Crystal; Space group; Case; Functional; Volume [Å³/atom]; observed
rhombohedral Y₅C; R3̄m; +2.4% [11̄00] uniaxial strain; PBEsol; 27.1; -
WMoRuCo5; Amm2; -; PBEsol; 11.6; -
triclinic Zn₂Sn₂BiAsSb₂; P1; +1.2% [001] uniaxial strain; SevenNet-l3i5 (machine-learned potential); 31.8; -
monoclinic Ta₅Al; C2/m; at 3 GPa; BEEF-vdW; 17.7; -
orthorhombic SrTaNO₂; Pmc2₁; +1% [010] uniaxial strain; HSE06; 13.3; -
monoclinic Cr₃WTi₂C₆; C2/m; -1.5% [010] uniaxial strain; PET-OMat-S (machine-learned potential); 9.4; -
tetragonal BaSrCa₂Bi₂O; I4mm; -; HSE06; 30.3; -
tetragonal GeSe₂; I4̄2d; at 4 GPa; PBEsol; 23.0; -
tetragonal InSc₄N₅; I4/m; -; PBEsol; 11.5; -
Ta2Ru4CuNi; P4/mmm; -; r²SCAN; 13.9; -
N-Nb₂O₅; C2/m; +1% equibiaxial strain in (001); r²SCAN; 14.4; unstrained Nb2O5 (C2/c): volume 11.91 Å³/atom (diffraction)
hexagonal Sr₂In; P6̄2m; -; HSE06; 40.8; -
Cd2Sn2SiO8; C2/m; -; PBEsol; 12.9; -
rhombohedral Au₉In₃Bi₂Sb; R3; -; r²SCAN; 22.9; -
tetragonal Hf₅TaAg₂; P4̄m2; -1.2% [001] uniaxial strain; r²SCAN; 19.8; -
GeSiC3; R3m; -; r2SCAN+rVV10; 10.5; -
α-Bi₂O₃; P2₁/c; -; SevenNet-l3i5 (machine-learned potential); 17.1; volume 16.47 Å³/atom (diffraction)
triclinic C₁₄H₁₄N₄O₆; P1̄; -; rVV10; 8.8; volume 9.12 Å³/atom (100 K, diffraction)
tetragonal MgCdSn₂Sb₄; I4̄; -; HISS; 34.2; -
orthorhombic MnPd₇; Cmmm; -; PBEsol; 14.4; -
tetragonal Sn₆Cd₂TeSe₇; I4/mmm; -; r²SCAN; 26.8; -
orthorhombic LaNi₂Ge; Cmcm; +1.6% equibiaxial strain in (001); r²SCAN; 18.2; -
trigonal Ti₅Co₇; P3̄m1; -; PBEsol; 12.2; -
cubic Ti₄Ru₈SnGe₃; Pm3̄m; -; r2SCAN-L; 14.4; -
orthorhombic YCd₃; Cmcm; at 2 GPa; r2SCAN+SOC; 23.8; YCd3 (Cmcm) at ambient pressure: volume 23.13 Å³/atom (diffraction)
rhombohedral B₅PAs₃Sb; R3m; +3% equibiaxial strain in (101̄0); MACE-MPA-0 (machine-learned potential); 14.8; -
orthorhombic Ag₂InAsS₄; Fmm2; -; PBEsol; 22.4; -
MoFeIr2; P4/mmm; -1.2% uniaxial strain along [001]; HSE06; 13.2; -
CoPtNi2Si4; I4mm; I4mm order with 20% unlike pairs; SG4; 11.9; -
In4GaAsSb4; Imm2; +1.6% biaxial strain in the (001) plane; PET-OMat-S (machine-learned potential); 34.3; -
tetragonal Ti₈Fe₂InGa₅; I4/mmm; -; PET-OMat-S (machine-learned potential); 15.6; -
paramontroseite VO2; Pnma; -; r²SCAN; 10.5; volume 11.21 Å³/atom (diffraction)